aluminum indium gallium oxide (AlIn₂GaO₆) [P6̄m2] was studied in MACE-MPA-0 (machine-learned potential), where its shear modulus (VRH average) equals 77.39 GPa, its Young's modulus (Voigt–Reuss–Hill average) equals 201.2 GPa, its C11 equals 255.0 GPa, its C12 equals 135.4 GPa, its C13 equals 114.9 GPa and its C33 equals 269.1 GPa.

Within PET-OMat-S (machine-learned potential), iridium nickel silicide (IrNi₃Si₄) [R3] is found to have a shear modulus (VRH average) of 49.05 GPa, a Young's modulus (Voigt–Reuss–Hill average) of 135.9 GPa, a C11 of 251.5 GPa, a C12 of 176.1 GPa, a C13 of 154.7 GPa and a C33 of 305.4 GPa.

Within MACE-MPA-0+D3(BJ) (machine-learned potential), yttrium scandium aluminum nitride (YSc₂Al₂N₅) [R3m] is found to have a shear modulus (VRH average) of 133.8 GPa, a Young's modulus (Voigt–Reuss–Hill average) of 331.3 GPa, a C11 of 406.8 GPa, a C12 of 139.4 GPa, a C13 of 95.56 GPa and a C33 of 422.6 GPa.

Within PET-OMAD-S (machine-learned potential), Ge₆TeS₂Se₃ [Cm] is found to have a shear modulus (VRH average) of 14.48 GPa, a Young's modulus (Voigt–Reuss–Hill average) of 37.51 GPa, a Poisson's ratio νH in the Hill approximation of 0.296, an aggregate compressional wave velocity VP of 3.116 km s⁻¹, a transverse acoustic velocity vT in polycrystalline form of 1.679 km s⁻¹ and a ΘD (elastic) of 195.4 K.

cobalt palladium silicide (Co₃PdSi₈) [C2/m] was studied in PET-OMat-S (machine-learned potential), where its shear modulus (VRH average) equals 43.24 GPa and its Young's modulus (Voigt–Reuss–Hill average) equals 117.9 GPa.

Within SevenNet-0 (machine-learned potential), Ba2TiNbO6 [P4/mmm] is found to have a shear modulus (VRH average) of 82.07 GPa, a Young's modulus (Voigt–Reuss–Hill average) of 209.7 GPa, a C11 of 267.5 GPa, a C12 of 100.7 GPa, a C13 of 103.4 GPa and a C33 of 262.5 GPa.

cadmium zinc selenide (CdZn₃Se₄) [P4̄3m] was studied in DFT (PBEsol), where its shear modulus (VRH average) equals 24.20 GPa, its Young's modulus (Voigt–Reuss–Hill average) equals 64.17 GPa, its C11 equals 81.40 GPa, its C12 equals 51.37 GPa and its C44 equals 33.33 GPa.

2H-gallium arsenide was studied in DFT (PBE) (remark: doubtful: differences from other cells or methods may come from unequal k-meshes, smearings or other settings), where its shear modulus (VRH average) equals 38.85 GPa, its Young's modulus (Voigt–Reuss–Hill average) equals 96.25 GPa, its Poisson's ratio νH in the Hill approximation equals 0.239, its Vickers hardness HV from an empirical formula equals 5.867 GPa, its aggregate compressional wave velocity VP equals 4.755 km s⁻¹ and its transverse acoustic velocity vT in polycrystalline form equals 2.786 km s⁻¹. As measured, GaAs (F-43m) has a shear modulus of 46.6 GPa, a Young's modulus of 117 GPa, a Poisson's ratio of 0.244 (isotropic average of measured elastic constants), a Knoop hardness of 750 kgf/mm² (50 g load), a longitudinal speed of sound of 5.24 km/s and a transverse speed of sound of 3.35 km/s (300 K).

Within MACE-MPA-0 (machine-learned potential), MnFePdNi₅ intermetallic [Amm2] is found to have a shear modulus (VRH average) of 92.34 GPa and a Young's modulus (Voigt–Reuss–Hill average) of 238.4 GPa.

Within GFN1-xTB (tight binding), Ga₃Al₃NP₅ [Cm] is found to have a shear modulus (VRH average) of 37.26 GPa and a Young's modulus (Voigt–Reuss–Hill average) of 95.14 GPa.

alpha-quartz GeO2 [P3221] was studied in DFT (PBEsol), where its shear modulus (VRH average) equals 25.11 GPa, its Young's modulus (Voigt–Reuss–Hill average) equals 61.63 GPa, its C11 equals 56.78 GPa, its C12 equals 20.65 GPa and its C13 equals 23.52 GPa. Measurements on it find a C11 of 68.1 GPa (single crystal, Brillouin scattering), a C12 of 22 GPa (single crystal, Brillouin scattering) and a C13 of 32 GPa (single crystal, Brillouin scattering). Measurements on GeO2 (amorphous, glass) find a Young's modulus of 43.3 GPa. Measurements on GeO2 (rutile structure, P42/mnm) find a shear modulus of 150.8 GPa (298 K, isotropic average).

Within MACE-MPA-0 (machine-learned potential), Fe₂RhPd intermetallic [P4/mmm] (remark: not the ground state) is found to have a shear modulus (VRH average) of 66.10 GPa, a Young's modulus (Voigt–Reuss–Hill average) of 174.5 GPa, a C11 of 275.3 GPa, a C12 of 58.33 GPa, a C13 of 145.9 GPa and a C33 of 208.3 GPa.

Within PET-OMat-S (machine-learned potential), gallium aluminum antimonide (GaAlSb₂) [R3m] is found to have a shear modulus (VRH average) of 29.40 GPa, a Young's modulus (Voigt–Reuss–Hill average) of 73.26 GPa, a C11 of 92.33 GPa, a C12 of 28.70 GPa, a C13 of 23.06 GPa and a C33 of 97.99 GPa.

Within MACE-MPA-0 (machine-learned potential), NbCo6Ge6 [P6/mmm] is found to have a shear modulus (VRH average) of 77.04 GPa, a Young's modulus (Voigt–Reuss–Hill average) of 201.8 GPa, a C11 of 281.9 GPa, a C12 of 129.7 GPa, a C13 of 100.3 GPa and a C33 of 368.8 GPa.

Within MACE-MPA-0 (machine-learned potential), Zr₅C₂P₃ [R3̄m] is found to have a shear modulus (VRH average) of 106.9 GPa, a Young's modulus (Voigt–Reuss–Hill average) of 263.3 GPa, a C11 of 298.4 GPa, a C12 of 84.80 GPa, a C13 of 111.3 GPa and a C33 of 260.0 GPa.

sodium hexafluorophosphate [R3̄] was studied in SevenNet-0 (machine-learned potential), where its shear modulus (VRH average) equals 8.90 GPa, its Young's modulus (Voigt–Reuss–Hill average) equals 22.56 GPa, its C11 equals 27.34 GPa, its C12 equals 7.88 GPa, its C13 equals 12.87 GPa and its C33 equals 23.90 GPa.

Within MACE-MPA-0 (machine-learned potential), Na₂NbSbO₆ [R3̄] (R-3 order with 100% unlike pairs) is found to have a shear modulus (VRH average) of 34.66 GPa, a Young's modulus (Voigt–Reuss–Hill average) of 88.92 GPa, a highest zone-center phonon frequency of the computed cell of 699.4 cm⁻¹, a total-energy difference E − E(ordered R3) of 4.884 meV per atom, a Poisson's ratio νH in the Hill approximation of 0.283 and an aggregate compressional wave velocity VP of 5.117 km s⁻¹.

Within DFT (PBEsol), InAlO3 [R3m] (on the lattice of GaAlO3) is found to have a shear modulus (VRH average) of 93.41 GPa, a Young's modulus (Voigt–Reuss–Hill average) of 256.3 GPa, a C11 of 447.4 GPa, a C12 of 320.1 GPa and a C13 of 239.4 GPa.

Within DFT (PBE), Mg₄ZrSiO₈ [C2/m] is found to have a shear modulus (VRH average) of 74.34 GPa, a Young's modulus (Voigt–Reuss–Hill average) of 190.2 GPa, a Poisson's ratio νH in the Hill approximation of 0.279, an aggregate compressional wave velocity VP of 8.090 km s⁻¹ and a transverse acoustic velocity vT in polycrystalline form of 4.479 km s⁻¹.

Within MACE-MPA-0 (machine-learned potential), Pb₃Zn₂S₄Se [R3m] is found to have a shear modulus (VRH average) of 18.35 GPa, a Young's modulus (Voigt–Reuss–Hill average) of 48.03 GPa, a Poisson's ratio νH in the Hill approximation of 0.308, an aggregate compressional wave velocity VP of 3.282 km s⁻¹, a transverse acoustic velocity vT in polycrystalline form of 1.728 km s⁻¹ and a ΘD (elastic) of 194.3 K.

sodium bismuth oxide (Na₃BiO₄) [I4̄2m] was studied in DFT-LDA, where its shear modulus (VRH average) equals 12.65 GPa, its Young's modulus (Voigt–Reuss–Hill average) equals 35.04 GPa, its C11 equals 56.00 GPa, its C12 equals 48.61 GPa and its C13 equals 47.59 GPa.

scandium copper indium oxide (ScCu₂InO₄) [C2/m] was studied in MACE-MPA-0 (machine-learned potential), where its shear modulus (VRH average) equals 34.54 GPa, its Young's modulus (Voigt–Reuss–Hill average) equals 94.44 GPa, its Poisson's ratio νH in the Hill approximation equals 0.367, its aggregate compressional wave velocity VP equals 5.573 km s⁻¹, its transverse acoustic velocity vT in polycrystalline form equals 2.554 km s⁻¹ and its ΘD (elastic) equals 357.6 K.

Within PET-OMAD-S (machine-learned potential), thallium chloride [Fm3̄m] is found to have a shear modulus (VRH average) of 6.09 GPa, a Young's modulus (Voigt–Reuss–Hill average) of 16.77 GPa, a C11 of 49.92 GPa, a C12 of 9.01 GPa, a C44 of 1.84 GPa and a Poisson's ratio νH in the Hill approximation of 0.377. Measurements on TlCl (Pm-3m) find a shear modulus of 9.2 GPa, a Young's modulus of 24 GPa and a Poisson's ratio of 0.33.

Within PET-MAD-S 1.6 (machine-learned potential), InAlSbAs [Pmm2] is found to have a shear modulus (VRH average) of 26.12 GPa, a Young's modulus (Voigt–Reuss–Hill average) of 67.46 GPa, a Poisson's ratio νH in the Hill approximation of 0.291, a Vickers hardness HV from an empirical formula of 3.945 GPa, an aggregate compressional wave velocity VP of 4.255 km s⁻¹ and a transverse acoustic velocity vT in polycrystalline form of 2.310 km s⁻¹.

Within rigid-ion Morse (force field), SnSiO₄ [P4̄2₁m] is found to have a shear modulus (VRH average) of 122.0 GPa, a Young's modulus (Voigt–Reuss–Hill average) of 314.7 GPa, a C11 of 377.4 GPa, a C12 of 169.2 GPa, a C13 of 160.6 GPa and a C33 of 535.3 GPa.

cubic cesium lead chloride [Pm3̄m] was studied in PET-OMat-S (machine-learned potential), where its shear modulus (VRH average) equals 9.38 GPa, its Young's modulus (Voigt–Reuss–Hill average) equals 24.63 GPa, its C11 equals 48.99 GPa, its C12 equals 8.39 GPa, its C44 equals 5.27 GPa and its Poisson's ratio νH in the Hill approximation equals 0.313. Measurements on it find a shear modulus of 5.67 GPa (cubic perovskite, 323 K, Hill average of single-crystal constants, pulse ultrasonic elastic constants), a C44 of 5.04 GPa (by ultrasound) and a Poisson's ratio of 0.373 (cubic perovskite, single crystal, 323 K, isotropic Hill average from single-crystal elastic constants, ultrasonic pulse).

Within DFT (PBEsol), Al₄P₂AsSb [R3m] is found to have a shear modulus (VRH average) of 38.64 GPa, a Young's modulus (Voigt–Reuss–Hill average) of 98.34 GPa, a C11 of 130.4 GPa, a C12 of 45.48 GPa and a C13 of 38.49 GPa.

CdZn3Se2Te2 [Pm] was studied in Stillinger-Weber (force field), where its shear modulus (VRH average) equals 28.52 GPa and its Young's modulus (Voigt–Reuss–Hill average) equals 74.45 GPa.

strontium zirconium hafnium oxide (Sr₂ZrHfO₆) [P4mm] was studied in MACE-MPA-0 (machine-learned potential), where its shear modulus (VRH average) equals 61.05 GPa, its Young's modulus (Voigt–Reuss–Hill average) equals 160.2 GPa and its total energy with respect to the Amm2 structure equals -0.19 meV per atom.

beta-magnesium silicide was studied in SevenNet-0 (machine-learned potential), where its shear modulus (VRH average) equals 21.74 GPa, its Young's modulus (Voigt–Reuss–Hill average) equals 57.49 GPa, its C11 equals 80.35 GPa, its C12 equals 40.76 GPa, its C44 equals 23.14 GPa and its Poisson's ratio νH in the Hill approximation equals 0.322. As measured, it has a shear modulus of 47.6 GPa (Voigt average from measured stiffnesses), a Young's modulus of 120 GPa (antifluorite), a C11 of 121 GPa, a C12 of 22 GPa (single crystal, 298 K, adiabatic), a C44 of 46.4 GPa (sound velocities) and a Poisson's ratio of 0.18.

LuScF6 [P-3m1] was studied in SevenNet-l3i5+D3(BJ) (machine-learned potential), where its shear modulus (VRH average) equals 46.74 GPa, its Young's modulus (Voigt–Reuss–Hill average) equals 121.0 GPa, its C11 equals 168.7 GPa, its C12 equals 62.71 GPa, its C13 equals 27.04 GPa and its C33 equals 333.6 GPa.

indium oxide [R3̄] was studied in r2SCAN+rVV10, where its shear modulus (VRH average) equals 65.51 GPa, its Young's modulus (Voigt–Reuss–Hill average) equals 170.7 GPa, its C11 equals 291.8 GPa, its C12 equals 133.5 GPa and its C13 equals 82.65 GPa. Experiment gives In2O3 (phase not stated) a Young's modulus of 160.03 GPa (film, 298 K, crystallised by plasma bombardment at -800 V bias, on glass, 30 nm indentation depth, nanoindentation).